At the r2SCAN+D3(BJ) level, alpha-LiAlO2 in R-3m (+1% uniaxial strain along [0001]) shows an energy difference ΔE with respect to the unstrained lattice of 0.544 meV atom⁻¹ and a longitudinal stress in uniaxial tension (+) or compression (−) of 2.806 GPa.
According to rSCAN, Ti₄NiMgO₈ in F4̄3m (remark: doubtful: it includes the strain energy of another functional's geometry) has a ΔHf of -2.89 eV per atom.
At the rVV10 level, VAl in P6̄m2 shows an average volume per atom of 14.5 Å³/atom.
According to PET-OMAD-S (machine-learned potential), W₂Hf₂SrS₆ in P4/mmm has a lowest q = 0 optical phonon frequency ν_opt (minus sign if imaginary) of -78.05 cm^-1.
At the DFT (LDA) level, an ultrathin sheet of SnHfS₄ shows an IP of 6.63 eV.
At the DFT (LDA) level, α-lanthanum metal shows an average volume per atom of 32.8 Å³/atom. In the lab, it shows a volume of 37.42 Å³/atom (diffraction).
According to EAM (force field), Al₃Cu₃Co in R3m (+1.2% (0001) biaxial strain) (remark: doubtful: it relaxed to a cell whose proportions differ from the given one's by over 8%) has an energy difference ΔE with respect to the unstrained lattice of 1.943 meV atom⁻¹ and a ⟨σ∥⟩ (tension positive) of 1.857 GPa.
According to DFT (PBEsol), Mg₂SSe in R3m (remark: without LO-TO splitting) has an ω_max(Γ) of 337 cm^-1.
According to rev-vdW-DF2, ZrMo3Fe3Ge6 in Cmm2 (remark: not the ground state) has a density of states N(E) averaged over approximately EF ± 0.4 eV of 0.669 states/eV per atom, a spin polarization around the Fermi energy of -22.41 % and a highest spin moment of any atom of 2.158 μB.
According to SevenNet-0 (machine-learned potential), PbSiF₆ (lead fluosilicate) in R3̄ (-0.5% (101̄0) biaxial strain) has an energy difference ΔE with respect to the unstrained lattice of 0.092 meV atom⁻¹ and a ⟨σ∥⟩ (tension positive) of -0.182 GPa.
According to DFT (r2SCAN), WTa₂GeSi₄ in Pmm2 has a ΔHf of 0.13 eV per atom.
At the hybrid DFT (HSE06) level, SiGe2N4 in P21/m shows a calculated Eg^dir of 4.552 eV.
At the DFT (PBE) level, NiNd₂O₄ in I4/mmm (remark: not the ground state) shows a magnetic moment of 0.99 μ_B/atom.
According to DFT (PBEsol), NbTa₃S₁₀ in Cm has a ΔHf of -0.65 eV per atom.
At the DFT (PBEsol) level, TiGe₂O₆ in C2 (+1.5% (001) biaxial strain) shows an energy difference ΔE with respect to the unstrained lattice of 0.663 meV atom⁻¹ and a ⟨σ∥⟩ (tension positive) of 0.654 GPa.
According to revPBE, FeCoPdNi in Pmmm has a density of states N(E) averaged over approximately EF ± 0.2 eV of 0.661 states/eV per atom, a mean Fermi speed of 3.420 10⁵ m/s, a spin polarization around the Fermi energy of -58.15 % and a highest spin moment of any atom of 2.864 μB.
At the DFT (r2SCAN) level, a sheet of CrGaBr6 shows a highest spin moment of any atom of 3.018 μB.
According to r2SCAN+D3(BJ), HfWS₂Se₂ in Pm has a volumetric mass density of 7.620 g/cm3, a mean NN distance of 2.492 angstrom, a lattice parameter along the a axis of 5.946 angstrom, a lattice parameter b of 3.370 angstrom, a c lattice constant of 12.72 angstrom and a β (conventional cell) of 91.81 °.
According to PET-OMAD-S (machine-learned potential), SnZnTe2 in R-3m (at 3 GPa) has an average volume per atom of 25.0 Å³/atom.
At the PBEsol+D3(BJ) level, AlGaIn₂O₆ in P6̄m2 shows a hole conductivity effective mass (directional harmonic mean) of 1.822 m_e.
At the DFT (PBE) level, SnZr₂SrBa₂O₉ in P3m1 shows an average volume per atom of 14.8 Å³/atom.
According to DFT (PBE), 4H-SiC in P63mc (started as P63mc) (remark: doubtful: it includes the strain energy of another functional's geometry) has an energy relative to the R3m phase of -0.16 meV atom⁻¹.
At the PET-OMAD-S (machine-learned potential) level, Al₃Sc₂YN₆ in C2/m (remark: without LO-TO splitting) shows an ω_max(Γ) of 729 cm^-1.
According to Tersoff (force field), Ge₅Si₇ in P3m1 (-1% (101̄0) biaxial strain) has an average volume per atom of 20.8 Å³/atom.
At the HSE06@PBE level, γ-GaSe in R3m shows a calculated electronic band gap of 1.40 eV. As measured, it has a band gap of 2.1 eV (Photoluminescence).
At the DFT (LDA) level, In₂PAs in P4̄m2 (+1% strain applied along the [001] axis) shows an average volume per atom of 26.3 Å³/atom.
At the DFT (r2SCAN) level, MoW₂Si₆ in C222 (remark: doubtful) shows a Hill shear modulus of 165.7 GPa, an aggregate Young's modulus Y (VRH) of 401.7 GPa, an isotropic Poisson ratio (VRH) of 0.212, a longitudinal wave speed cL in a polycrystal of 7.196 km/s, a polycrystalline shear wave velocity of 4.352 km/s and a ΘD (elastic) of 604.1 K.
At the SCAN level, W3Ta5 in P2/m shows a density of states N(E) averaged over approximately EF ± 0.2 eV of 0.771 states/eV per atom.
According to DFT (r2SCAN), AlIn₃N₄ in Pm has a CBM effective mass of 0.11 m_e.
At the DFT (PBE) level, Mn₃MoO₈ in P2/m (+2% (001) biaxial strain) shows a magnetic moment of 0.29 μ_B/atom.
According to DFT (PBEsol), hcp ruthenium metal (+1% biaxial strain parallel to (0001), zero out-of-plane strain) has a density of states N(E) averaged over approximately EF ± 0.2 eV of 0.787 states/eV per atom, a mean Fermi speed of 6.824 10⁵ m/s, an energy difference ΔE with respect to the unstrained lattice of 5.704 meV atom⁻¹ and a ⟨σ∥⟩ (tension positive) of 7.696 GPa.
At the EAM (force field) level, Al₂Ni₉Pd in P4/mmm shows an average volume per atom of 12.1 Å³/atom.